Calculated properties

With LDA, we obtain for Co in Im-3m a mean density of states in a window of roughly ±0.2 eV centred on EF of 1.548 states/eV per atom, an average band velocity magnitude at EF of 2.980 10⁵ m/s, a spin polarization ratio near the Fermi energy of -80.50 %, a largest local spin magnetic moment μ_spin of 1.673 Bohr magnetons and a relative energy E_rel (reference: Pm-3n structure) of 14.66 meV/atom. Experiment gives Co (Im-3m) an ordered moment of 1.7 μB (film, for Co). Calculations on Ba3LaZn4 in P4/mmm with r2SCAN yield an atomic volume of 31.8 Å^3/atom. Calculations on Ag4SeF2 in I4/mmm (on the lattice of Ag4SF2) with HSE06+D3 yield a calculated min. direct gap of 3.314 eV. With DD-r²SCANH, we obtain for C6H2Cl2O4 in P21/c (-1% biaxial strain in the (001) plane) a calculated Eg of 3.34 eV. Calculations on Be3ZnS2Te2 in P3m1 with LDA yield a hole effective mass (harmonic mean over directions) of 0.325 mₑ. With PBEsol, we obtain for La3Ga in P4/mmm a mean density of states in a window of roughly ±0.2 eV centred on EF of 1.276 states/eV per atom, an average band velocity magnitude at EF of 3.384 10⁵ m/s, a polycrystalline shear modulus in the Voigt-Reuss-Hill approximation of 16.70 GPa, a Young's modulus (Voigt–Reuss–Hill average) of 43.14 GPa, a single-crystal elastic constant C11 of 57.66 GPa and a single-crystal elastic constant C12 of 18.96 GPa. With optB88-vdW, we obtain for Au2Ag2Ga in P4/mbm (-3% uniaxial strain along [110]) a mean density of states in a window of roughly ±0.2 eV centred on EF of 0.304 states/eV per atom. With SevenNet-0 (machine-learned potential), we obtain for Cu6Sn in R-3m (+1.5% biaxial strain in the (10-10) plane) an elastic strain energy of -0.316 meV/atom and a mean biaxial stress (tension positive) of 0.151 GPa. With HSE06, we obtain for BaVAsO6 in P312 an atomic volume of 13.7 Å^3/atom. Calculations on IrNi12Ga3 in P4/mmm with r2SCAN yield an atomic volume of 11.2 Å^3/atom. Calculations on HfZr2S2Te4 in Cm (+2.4% biaxial strain in the (001) plane) with r²SCAN+D3(BJ) yield a maximum first-shell bond length around zirconium of 2.933 Å and an out-of-plane strain normal to (001) of -1.358 %. With optB88-vdW, we obtain for Ta3NbMo2 in I4/mmm (I4/mmm order with 67% unlike pairs) (remark: doubtful: it includes the strain energy of another functional's geometry) a ΔE relative to the P4/mmm configuration of 10.81 meV/atom. Calculations on ZnAlNSe in R3m with PBEsol+U yield a lowest optical phonon frequency at Γ (imaginary shown as negative) of 102.1 cm-1. With SevenNet-l3i5+D3(BJ) (machine-learned potential), we obtain for K2Cu3Br5 in C2/m (remark: without LO-TO splitting) a highest Γ-point phonon frequency of 186 cm-1. Calculations on Ir3Al in I4/mcm (at 10 GPa) with LAK yield a mean density of states in a window of roughly ±0.2 eV centred on EF of 0.625 states/eV per atom. With PBEsol, we obtain for Pd3Cu7 in C2/m a mean density of states in a window of roughly ±0.2 eV centred on EF of 0.336 states/eV per atom, a polycrystalline shear modulus in the Voigt-Reuss-Hill approximation of 56.42 GPa, a Young's modulus (Voigt–Reuss–Hill average) of 153.2 GPa, a Poisson's ratio νH in the Hill approximation of 0.357, a polycrystalline P-wave velocity of 4.982 km s⁻¹ and a shear sound speed (polycrystalline) of 2.346 km s⁻¹. Calculations on TaMoN2 in Pmma with TM yield an atomic volume of 10.3 Å^3/atom. Calculations on Zr2Mn6B in Fm-3m (spins up-up-down) with r2SCAN yield a largest local spin magnetic moment μ_spin of 2.841 Bohr magnetons. Calculations on CaCu in Pm-3m with LDA yield an atomic volume of 19.9 Å^3/atom. With LDA, we obtain for Pt5Zn3 in Pbam a mean density of states in a window of roughly ±0.4 eV centred on EF of 0.541 states/eV per atom. With HSE06, we obtain for Ti3FeO6 in Cmc21 (remark: doubtful) a net magnetization of 0.20 μ_B/atom. With PBEsol, we obtain for CrTi2HfN4 in R3m (at 2 GPa) an atomic volume of 9.5 Å^3/atom. With r2SCAN, we obtain for Ga3In3As4Sb2 in P3m1 an atomic volume of 27.8 Å^3/atom. Calculations on CoPd2CuSn4 in P3m1 with PET-OMat-S (machine-learned potential) yield a bulk modulus B of 98 GPa. Calculations on VPt3 in Pmmn with HSE06 yield an enthalpy of formation of -0.53 eV per atom. Measurements on VPt3 (I4/mmm) find a formation enthalpy of -110 kJ/mol (direct synthesis calorimetry at 1473 K). Calculations on FePd2Zn in I4/mmm (spins up-down-up-down) with rVV10 yield a calculated Eg of 0.00 eV. Calculations on Ca2SiTe4 in P21/m with revTPSS (remark: doubtful) yield a me* of 0.41 mₑ. With PET-OMat-S (machine-learned potential), we obtain for CrPd12Zn3 in P4/mmm a single-crystal elastic constant C44 of 65.79 GPa, a Poisson's ratio νH in the Hill approximation of 0.372, a polycrystalline P-wave velocity of 4.141 km s⁻¹, a shear sound speed (polycrystalline) of 1.872 km s⁻¹ and an elastic-constant Debye temperature TD of 255.3 K. With HSE06+D3(BJ), we obtain for C5FeO5 in C2/c a calculated Eg of 4.86 eV. Calculations on CdGeAs2 in Ama2 with WC yield an enthalpy of formation of 0.01 eV per atom. In the lab, CdGeAs2 (I-42d) shows a formation enthalpy of -64.8 kJ/mol. Calculations on Fe3Ni4Si in I4/mmm with PET-OMat-S (machine-learned potential) (remark: without LO-TO splitting) yield a highest Γ-point phonon frequency of 320 cm-1. Calculations on MgTaRuCu in P4/nmm with PET-OMAD-S (machine-learned potential) yield an atomic volume of 15.3 Å^3/atom.